First-principles data

Task: estimate the PET-OMAD-S (machine-learned potential) result for AlB2-type yttrium diboride (remark: without LO-TO splitting).
Answer: ω_max(Γ) 620 cm⁻¹

Task: estimate the MACE-MPA-0 (machine-learned potential) result for VTaSi2 (P-6m2) (remark: without LO-TO splitting).
Answer: ω_max(Γ) 469 cm⁻¹

Q: What does PET-OMat-S (machine-learned potential) give for Ag2Ga3 (P-3m1) (remark: without LO-TO splitting)?
A: The ω_max(Γ) is 165 cm⁻¹.

Task: estimate the PET-OMAD-S (machine-learned potential) result for Pb2MgS2Se (P-3m1) (remark: without LO-TO splitting).
Answer: ω_max(Γ) 242 cm⁻¹

Task: estimate the DFT (PBEsol) result for GeSiC2 (R3m) (+3% biaxial strain in the (0001) plane) (remark: without LO-TO splitting).
Answer: ω_max(Γ) 904 cm⁻¹

Q: What does DFT (PBEsol) give for zinc-blende HgSe (F-43m) (at 8 GPa) (remark: without LO-TO splitting)?
A: The ω_max(Γ) is 162 cm⁻¹.
In experiments on HgSe (F-43m) at ambient pressure, the highest zone-centre phonon is 133 cm⁻¹ (90 K, Raman scattering).

Task: estimate the MACE-MPA-0+D3(BJ) (machine-learned potential) result for B2PSb (R3m) (+2% biaxial strain in the (0001) plane) (remark: without LO-TO splitting).
Answer: ω_max(Γ) 564 cm⁻¹

Task: estimate the DFT (PBE) result for ZrLi (Pm-3m) (remark: without LO-TO splitting).
Answer: ω_max(Γ) 422 cm⁻¹

Q: What does DFT (PBEsol) give for SrAl4 (I4/mmm) (remark: without LO-TO splitting)?
A: The ω_max(Γ) is 374 cm⁻¹.

Task: estimate the PBEsol+D3(BJ) result for NaCl-type sodium bromide (at 1.5 GPa) (remark: without LO-TO splitting).
Answer: ω_max(Γ) 178 cm⁻¹
Experimentally, NaBr (Fm-3m) has a highest zone-centre phonon of 135 cm⁻¹ (film, far-infrared transmission).

Q: What does PET-OMAD-S (machine-learned potential) give for Li2RhGa (F-43m) (remark: without LO-TO splitting)?
A: The ω_max(Γ) is 431 cm⁻¹.

Q: What does DFT (PBEsol) give for B1 hafnium carbide (remark: without LO-TO splitting)?
A: The ω_max(Γ) is 450 cm⁻¹.